{"formula": "BaSrHfS4", "sg": "Cmmm", "case": "+0.5% biaxial strain in the (001) plane", "xc": "GGA-PBEsol", "volume per atom [Å^3/atom]": 26.0}
{"formula": "molybdenum hexafluoride", "sg": "No. 229", "case": "pressure: 6 GPa", "observed": "MoF6 (Pnma) at ambient pressure: volume = 14.16 Å³/atom (diffraction)", "xc": "vdW-DF", "volume per atom [Å^3/atom]": 15.2}
{"formula": "full-Heusler CrCo2Ge", "xc": "MS2", "volume per atom [Å^3/atom]": 11.5}
{"formula": "ZrVPt2Se8", "sg": "P2/m", "xc": "rVV10", "volume per atom [Å^3/atom]": 23.0}
{"formula": "CrGa", "sg": "No. 221", "case": "-1.6% uniaxial strain parallel to [111]", "observed": "unstrained CrGa (R-3m): volume = 13.78 Å³/atom (diffraction)", "xc": "r²SCAN", "volume per atom [Å^3/atom]": 14.6}
{"formula": "SRO", "sg": "No. 186", "case": "pressure: 15 GPa", "observed": "SrRuO3 (Pnma) at ambient pressure: volume = 12.08 Å³/atom (diffraction)", "xc": "SevenNet-0 (machine-learned potential)", "remark": "doubtful", "volume per atom [Å^3/atom]": 11.9}
{"formula": "InPbSb", "sg": "No. 186", "case": "biaxially strained by -3% in the (0001) plane", "xc": "PET-OMAD-S (machine-learned potential)", "volume per atom [Å^3/atom]": 29.9}
{"formula": "Mg3Pd4Ga2", "sg": "No. 164", "case": "biaxially strained by +1.2% in the (0001) plane", "xc": "HSE", "volume per atom [Å^3/atom]": 15.8}
{"formula": "YScGaN3", "sg": "No. 44", "xc": "PET-MAD-S 1.6+D3(BJ) (machine-learned potential)", "volume per atom [Å^3/atom]": 11.8}
{"formula": "PTO", "sg": "No. 38", "observed": "PbTiO3 (P4mm): volume = 12.67 Å³/atom (158 K, diffraction)", "xc": "PET-MAD-S 1.6+D3(BJ) (machine-learned potential)", "volume per atom [Å^3/atom]": 12.4}
{"formula": "moissanite-6H (silicon carbide)", "observed": "volume = 10.36 Å³/atom (6-layer polytype, diffraction)", "xc": "PET-OMAD-S (machine-learned potential)", "volume per atom [Å^3/atom]": 10.3}
{"formula": "LaAg5S4", "sg": "C2/m", "xc": "PET-OMAD-S (machine-learned potential)", "volume per atom [Å^3/atom]": 21.0}
{"formula": "Ni5Al6", "sg": "No. 71", "case": "biaxially strained by +1% in the (001) plane", "xc": "EAM (force field)", "volume per atom [Å^3/atom]": 12.4}
{"formula": "SmAsO4", "sg": "I41/a", "case": "+0.8% biaxial strain in the (001) plane", "xc": "PET-OMat-S (machine-learned potential)", "volume per atom [Å^3/atom]": 12.8}
{"formula": "ZnAl3AsTe4", "sg": "P1", "xc": "GGA-PBEsol", "volume per atom [Å^3/atom]": 28.4}
{"formula": "L12 PdCu3", "sg": "No. 221", "case": "+2% uniaxial strain parallel to [001]", "observed": "unstrained PdCu3 (Pm-3m): volume = 12.56 Å³/atom (diffraction)", "xc": "GGA-PBEsol", "volume per atom [Å^3/atom]": 12.3}
{"formula": "ZrTiO4", "sg": "I41md", "case": "at 6 GPa", "xc": "rigid-ion Morse (force field)", "volume per atom [Å^3/atom]": 11.4}
{"formula": "Mg3PN3", "sg": "No. 194", "case": "pressure: 4.5 GPa", "xc": "PBEsol+D3(BJ)", "volume per atom [Å^3/atom]": 12.2}
{"formula": "HfTi5C4", "sg": "No. 156", "xc": "HSE", "volume per atom [Å^3/atom]": 12.6}
{"formula": "Mg6Zn3HgS2Te8", "sg": "No. 8", "case": "biaxially strained by +1% in the (100) plane", "xc": "HSE", "volume per atom [Å^3/atom]": 30.7}
{"formula": "CsCdZn3As3", "sg": "No. 25", "xc": "PBEsol+D3", "volume per atom [Å^3/atom]": 23.0}
{"formula": "RbMg4Sb3", "sg": "P4/mmm", "case": "-0.5% uniaxial strain along [001]", "xc": "PBE0", "volume per atom [Å^3/atom]": 31.2}
{"formula": "carbon dioxide", "sg": "No. 225", "observed": "CO2 (Pa-3): volume = 14.82 Å³/atom (150 K, diffraction)", "xc": "vdW-DF-cx", "volume per atom [Å^3/atom]": 7.4}
{"formula": "Mg4Zn3CdTe8", "sg": "No. 5", "xc": "PET-MAD-S 1.6 (machine-learned potential)", "volume per atom [Å^3/atom]": 31.8}
{"formula": "TaNb2VO10", "sg": "No. 8", "xc": "r²SCAN", "volume per atom [Å^3/atom]": 13.2}
{"formula": "Zr3Ta3Si4", "sg": "Amm2", "xc": "MS1", "volume per atom [Å^3/atom]": 17.0}
{"formula": "erbium oxyfluoride", "sg": "No. 67", "xc": "r²SCAN", "volume per atom [Å^3/atom]": 11.4}
{"formula": "Cu2NiSiSe4", "sg": "No. 31", "xc": "GGA-PBEsol", "volume per atom [Å^3/atom]": 19.7}
{"formula": "Fe3CoMnNi", "sg": "No. 99", "case": "biaxially strained by +0.8% in the (001) plane", "xc": "MEAM (force field)", "volume per atom [Å^3/atom]": 11.8}
{"formula": "CsRbNa2SeS", "sg": "No. 6", "xc": "HSE", "volume per atom [Å^3/atom]": 31.0}
{"formula": "W2MoCo2Ni7", "sg": "C2/m", "case": "-4.5% biaxial strain in the (010) plane", "xc": "EAM (force field)", "volume per atom [Å^3/atom]": 12.4}
{"formula": "Ti9Al3C2N", "sg": "No. 164", "case": "biaxially strained by -1.2% in the (10-10) plane", "xc": "r²SCAN", "volume per atom [Å^3/atom]": 14.1}